Simulation summary

In2Al2S5O (C2), -1% [100] uniaxial strain
functional: DFT (PBEsol)
hole effective mass (harmonic mean over directions): 0.513 m0
energy relative to the unstrained structure: 0.553 meV atom⁻¹
uniaxial stress (+ tensile, − compressive): -1.010 GPa

HfZrO4 (P-4m2), -1% biaxial strain in the (001) plane
functional: SevenNet-0+D3(BJ) (machine-learned potential)
V/N: 11.1 Å^3/atom

potassium lithium telluride (KLiTe2) (P6_3/mmc)
functional: DFT (r2SCAN)
remark: without LO-TO splitting
highest-frequency Γ mode without LO–TO splitting: 200 1/cm

In2GaAl5N8 (P3m1), -1.6% biaxial strain in the (0001) plane
functional: DFT (PBE)
V/N: 11.8 Å^3/atom

open-framework Si (Si24) (Cmcm), -3.6% uniaxial deformation along [010], cell otherwise fixed
functional: vdW-DF-C09
remark: doubtful: the gap is so narrow that the bands may be inverted
me*: 0.32 m0
experiment: unstrained Si (Fd-3m): electron mass = 0.26 mₑ (a conductivity mass)

AuHO2, two-dimensional (2D) nanosheet, uniaxially strained by +1.5% along a shortest lattice vector, transverse dimensions unchanged
functional: DFT (PBEsol)
remark: doubtful
valence band maximum below the vacuum level: 6.44 eV

Hf4ZrCN4 (R3m), +2.4% uniaxial strain along [1-100]
functional: PET-OMat-S (machine-learned potential)
energy relative to the unstrained structure: 7.027 meV atom⁻¹
uniaxial stress (+ tensile, − compressive): 7.845 GPa

intermetallic Ag5CuSn2 (Pmm2), (100)-plane biaxial strain: -2%
functional: DFT (PBEsol)
longest Sn bond length in the first coordination shell: 2.944 Å
εzz (z normal to the (100) plane): 2.239 %

nitratine (NaNO3) (R-3c)
functional: rSCAN
computed lowest direct bandgap: 3.764 eV

barium zirconium titanium oxide (Ba2ZrTiO6) (Fm-3m), external pressure of 15 GPa
functional: DFT (PBE)
unit-cell parameter a: 8.042 Å
density ρ: 6.509 g cm⁻³
average distance from each atom to its closest neighbor: 2.142 Å
minimum distance from Ti to its nearest neighbors: 1.952 Å
longest Ti bond length in the first coordination shell: 1.952 Å
change in cell volume: -7.732 %

NaScHf2O6 (I-42m), at 8 GPa
functional: DFT (PBE)
computed Eg: 3.23 eV

scandium gallium yttrium nitride (Sc2GaYN4) (Imm2)
functional: DFT (PBEsol)
remark: doubtful: the gap is so narrow that the bands may be inverted
me*: 0.22 m0